First-principles data

Formula; Symmetry; Case; lab value; Functional; Result
ilmenite O₃SnTi; -; -; band gap = 1.82 eV (powder, diffuse reflectance); GW (G0W0 from r²SCAN); calculated band gap Eg 2.51 eV
CGe₂LaMo₂; No. 123; -; -; r2SCAN meta-GGA; B0 164 GPa
Sc3Cu6Ga5; Immm; -; -; r2SCAN meta-GGA; formation energy from the elements -0.42 eV atom⁻¹
magnesium aluminium oxide (MgAl₂O₄); No. 160; -; MgAl2O4 (cubic, Fd-3m): bulk modulus = 197.9 GPa; r2SCAN meta-GGA; "slope of Eg versus pressure 41.4 meV/GPa; calculated band gap volume deformation potential -8.27 eV; calculated slope of the minimum direct gap vs. ln(V/V0) -8.23 eV; incompressibility K 200 GPa"
BiCl₆CuK; No. 5; -; -; r²SCAN+rVV10; atomic volume 28.7 A^3/atom
AgK₂Se₄V; No. 70; -; -; r²SCAN+rVV10; "closest V–Se contact distance 2.30 Å; closest Ag–Se contact distance 2.60 Å; closest K–Se contact distance 3.34 Å"
inverse spinel dizinc stannate; No. 74; 119Sn Mössbauer spectrum; -; r2SCAN meta-GGA; "Sn isomer shift relative to CaSnO₃ or SnO₂ 0.26 mm/s; Mössbauer quadrupole splitting of tin 0.78 mm/s; zz component of the Sn electric-field-gradient tensor in its principal axis system -8.66 ×10²¹ V/m²; EFG asymmetry parameter η at the Sn site 0.76"
HfMoSn; No. 107; -; -; r2SCAN meta-GGA; "n(Hf 5d) per atom summed over filled states 3.0; band center ε_5d − EF of occupied Hf states -2.34 eV; n(Mo 4d) per atom summed over filled states 5.5; band center ε_4d − EF of occupied Mo states -1.85 eV; n(Sn 5s) per atom summed over filled states 1.2; band center ε_5s − EF of occupied Sn states -8.42 eV"